DFT results

Mg4LaGe3 (#123) | vdW-DF-C09 | mean atomic volume 22.0 Å^3/atom
Ru6Sn5P (Immm) | r²SCAN | mean atomic volume 15.9 Å^3/atom
Na2PbHfSe4 (#10) | PET-OMat-S (machine-learned potential) | mean atomic volume 26.1 Å^3/atom
HfSnPtSe6 (R3), at 4 GPa | r2SCAN+D3(BJ) | mean atomic volume 22.5 Å^3/atom
LaCrC2 (#38), ↑↑ spin arrangement | SOGGA | mean atomic volume 14.0 Å^3/atom
LaDyCu2Si2 (#164) | GGA-PBEsol | mean atomic volume 19.3 Å^3/atom
YAlB2O6 (#148) | HSE | mean atomic volume 9.7 Å^3/atom
Ca2Au2Ga3Al (#8), uniaxial [100] strain of +1.2% | GGA-PBEsol | mean atomic volume 19.5 Å^3/atom
C9H9NO2 (#2) | rVV10 | mean atomic volume 8.8 Å^3/atom; vs measured: volume = 9.20 Å³/atom (150 K, diffraction)
Mg4Sn3 (#71), at p = 1 GPa | HSE | mean atomic volume 23.0 Å^3/atom
InGa7Se7S (P3m1), +2% biaxial strain in the (0001) plane | r2SCAN+D3(BJ) | mean atomic volume 25.4 Å^3/atom
Li7NbO6 (#146) | PET-OMat-S+D3(BJ) (machine-learned potential) | mean atomic volume 9.1 Å^3/atom
Hf2TiSe3Te3 (P3m1) | r2SCAN+rVV10 | mean atomic volume 27.0 Å^3/atom
Au2Pb5 (#166), at p = 0.5 GPa | r²SCAN | mean atomic volume 28.9 Å^3/atom
SrBi2O6 (#162), at p = 7.5 GPa | r²SCAN | mean atomic volume 14.8 Å^3/atom; vs measured: SrBi2O6 (P-31m) at ambient pressure: volume = 15.77 Å³/atom (diffraction)
Mg4PbP2Bi2 (#123) | rSCAN | mean atomic volume 27.7 Å^3/atom
Cu2In2SiGeSe8 (C2) | SevenNet-0+D3(BJ) (machine-learned potential) | mean atomic volume 24.5 Å^3/atom
GeSi5 (Fmm2) | MACE-MPA-0 (machine-learned potential) | mean atomic volume 21.9 Å^3/atom
FeCoMn (Pnma), -1% uniaxial strain along [010] | HSE | mean atomic volume 9.7 Å^3/atom
SrGaSiH (#156), biaxial ε_∥ = -1.2%, (10-10) plane | GGA-PBEsol | mean atomic volume 17.9 Å^3/atom; vs measured: unstrained SrGaSiH (P3m1): volume = 19.00 Å³/atom (diffraction)
Ba2TcSe4 (#139) | PET-OMAD-S (machine-learned potential) | mean atomic volume 27.1 Å^3/atom
Fr5BrClI3 (#1), ordered P1 structure with 40% unlike-atom pairs | GGA-PBEsol | mean atomic volume 53.4 Å^3/atom
SrAu5Zn (#119), at p = 10 GPa | r²SCAN | mean atomic volume 18.2 Å^3/atom
FeIr2 (P-3m1), spins parallel | GGA-PBEsol | mean atomic volume 13.2 Å^3/atom
ZrCoNi (Cmcm) | HISS | mean atomic volume 13.7 Å^3/atom
TeAsI (C2/m) | rev-vdW-DF2 | mean atomic volume 31.7 Å^3/atom
W3Se4STe (#8) | rev-vdW-DF2 | mean atomic volume 21.1 Å^3/atom
Ti2Nb2Cu3 (P3m1) | PET-MAD-S 1.6 (machine-learned potential) | mean atomic volume 14.7 Å^3/atom
Ag2SnSe2Te (#36), at p = 1 GPa | HSE | mean atomic volume 29.3 Å^3/atom
Mg2GeO4 (#122), biaxial ε_∥ = +3%, (001) plane | GGA-PBEsol | mean atomic volume 12.5 Å^3/atom; vs measured: unstrained Mg2GeO4 (Fd-3m): volume = 10.01 Å³/atom (diffraction)
TmMn2Sn2 (#139) | HSE (remark: doubtful: it relaxed to a cell whose proportions differ from the given one's by over 8%) | mean atomic volume 24.9 Å^3/atom
Ba2CaNbS6 (#12), at p = 1 GPa | GGA-PBEsol | mean atomic volume 24.3 Å^3/atom